First-principles data

Crystal & Symmetry & System & Functional & Result & experiment \\
\hline
NiZrCl6 & Pnn2 & - & r2SCAN+U & energy of formation -1.65 eV/atom & - \\
Ba3Tc2O7 & I4/mmm & - & HSE06 & net moment 0.00 μB/atom & - \\
Yb3SnN & Pm-3m & - & r²SCAN & calculated band gap 0.00 eV & - \\
La2Pt3Ge5 & Ibam & - & r²SCAN & net moment 0.00 μB/atom & - \\
Sr4Ag2C6Se5 & P321 & - & r²SCAN & energy of formation -1.09 eV/atom & - \\
RaAg2CdSb2 & P2_1/m & - & r2SCAN+rVV10 & calculated band gap 0.00 eV & - \\
CoV2O4(OH) & Cc & - & r²SCAN & energy of formation -2.03 eV/atom & - \\
MnFeO3 & I4/m & - & r²SCAN & net moment 0.20 μB/atom & - \\
Sr2Lu6O11 & P1 & - & an estimate of Eu²⁺'s light (r2SCAN+U ΔSCF and a learned potential's force constants) & estimated Stokes shift of Eu²⁺ 0.35 eV; estimated width of Eu²⁺'s emission band at 300 K 239 meV & - \\
LiGeIrO4 & Imma & - & r²SCAN & volume 10.1 Å³/atom & - \\
cotunnite-type lead fluoride & - & spin-paired calculation & r2SCAN+rVV10 & energy of formation -2.60 eV/atom & PbF2 (orthorhombic, Pnma): formation enthalpy = -664 kJ/mol \\
Tl2MnCr2O6 & Pnma & - & r2SCAN+rVV10 & energy of formation -1.91 eV/atom & - \\
PbThF6 & Pmc2_1 & - & r2SCAN+rVV10 & volume 13.7 Å³/atom & - \\
Mn5Cl6 & P-31m & - & r²SCAN & volume 34.1 Å³/atom & - \\
KCrF6 & R-3 & - & r2SCAN+U & energy of formation -2.61 eV/atom & - \\
Mn3O5 & P-1 & pH: 7 & a Pourbaix diagram (r2SCAN+U, with tabulated energies of ions and oxides) & driving force to decompose in water at pH 7 and 1.23 V 0.07 eV per atom; share of its atoms other than O and H that dissolve or leave as gas at pH 7 and 1.23 V 0.0 %; volume of the solids with oxygen that it turns into at pH 7 and 1.23 V, over its own 1.0 & - \\